[GGA-PBE] inyoite (CaB3O3(OH)5·4H2O): volume per atom = 9 Å³ per atom
[GGA-PBE] PrCOB (space group Cm): volume per atom = 13 Å³ per atom [observed: volume = 13.05 Å³/atom (296 K, diffraction)]
[r2SCAN+D3] CsCl-type caesium auride (space group Pm-3m): volume per atom = 38 Å³ per atom [observed: volume = 38.71 Å³/atom (diffraction)]
[r2SCAN0] Li2In2GeS6 (space group Cc): volume per atom = 23 Å³ per atom [observed: volume = 22.29 Å³/atom (296 K, diffraction)]
[OFR2] ThMn12-type titanium dodecaberyllide: volume per atom = 9 Å³ per atom
[MS2] CsLu7Se11 (space group Cmce): volume per atom = 28 Å³ per atom [observed: volume = 28.19 Å³/atom (293 K, diffraction)]
[GGA-PBE] BaMn2As2 (space group I4/mmm): volume per atom = 22 Å³ per atom
[PBE0] perovskite YTiO3 (space group Pnma): volume per atom = 12 Å³ per atom [observed: volume = 11.47 Å³/atom (127 K, diffraction)]
[BEEF-vdW] gamma-nickel: volume per atom = 11 Å³ per atom [observed: volume = 10.94 Å³/atom (293 K, diffraction)]
[rVV10] SrIn2As2 (space group P63/mmc): volume per atom = 30 Å³ per atom
[r²SCAN] defect chalcopyrite mercury gallium sulfide: volume per atom = 23 Å³ per atom [observed: volume = 22.21 Å³/atom (diffraction)]
[r2SCAN+D3] RbCu2VS4 (space group Ama2): volume per atom = 22 Å³ per atom [observed: volume = 22.71 Å³/atom (293 K, diffraction)]
[optB86b-vdW] otavite (cadmium(II) carbonate) (space group R-3c): volume per atom = 12 Å³ per atom [observed: volume = 11.39 Å³/atom (diffraction)]
[GGA-PBE] AuCd-type MoPt: volume per atom = 15 Å³ per atom
[PBE+D3] tricadmium diarsenide (space group I41/acd): volume per atom = 26 Å³ per atom [observed: volume = 25.36 Å³/atom (100 K, diffraction)]
[B3LYP] scheelite-type europium(II) tungstate: volume per atom = 15 Å³ per atom
[SCAN] K3B6O10Br (space group R3m): volume per atom = 13 Å³ per atom [observed: volume = 13.08 Å³/atom (293 K, diffraction)]
[rev-vdW-DF2] InSb2S4Cl (space group C2/m): volume per atom = 24 Å³ per atom [observed: volume = 24.32 Å³/atom (293 K, diffraction)]
[rev-vdW-DF2] CsLiSO4 (space group Pnma): volume per atom = 16 Å³ per atom [observed: volume = 16.25 Å³/atom (diffraction)]
[r²SCAN] NbRh3 (space group Pm-3m): volume per atom = 14 Å³ per atom [observed: volume = 14.43 Å³/atom (diffraction)]
[r2SCAN+D4] BaY2ZnO5 (space group Pnma): volume per atom = 14 Å³ per atom [observed: volume = 13.81 Å³/atom (diffraction)]
[MS2] Ti2GaN (space group P63/mmc): volume per atom = 13 Å³ per atom
[optB88-vdW] dicesium carbonate (space group P21/c): volume per atom = 21 Å³ per atom [observed: volume = 21.21 Å³/atom (diffraction)]
[rVV10] iron dibromide (space group P-3m1): volume per atom = 25 Å³ per atom [observed: volume = 25.63 Å³/atom (293 K, diffraction)]
[r2SCAN+U] Magnéli phase V5O9 (space group P-1): volume per atom = 10 Å³ per atom [observed: volume = 10.09 Å³/atom (diffraction)]
[r2SCAN+D3] L12 Pd3Pb: volume per atom = 17 Å³ per atom [observed: volume = 16.16 Å³/atom (diffraction)]
[vdW-DF3-opt2] hcp technetium: volume per atom = 14 Å³ per atom [observed: volume = 14.30 Å³/atom (diffraction)]
[HSEsol] EuCdGeS4 (space group Ama2): volume per atom = 24 Å³ per atom
[vdW-DF-cx] SrCd2Sb2 (space group P-3m1): volume per atom = 30 Å³ per atom [observed: volume = 30.04 Å³/atom (diffraction)]
[revPBE] 1T-stannic selenide (remark: it relaxed far from the starting structure): volume per atom = 40 Å³ per atom [observed: volume = 25.64 Å³/atom (diffraction)]
[r²SCAN] NaInTe2 (space group I4/mcm): volume per atom = 32 Å³ per atom [observed: volume = 31.53 Å³/atom (diffraction)]
[rev-vdW-DF2] InSb2Se4Br (space group C2/m): volume per atom = 28 Å³ per atom [observed: volume = 27.35 Å³/atom (293 K, diffraction)]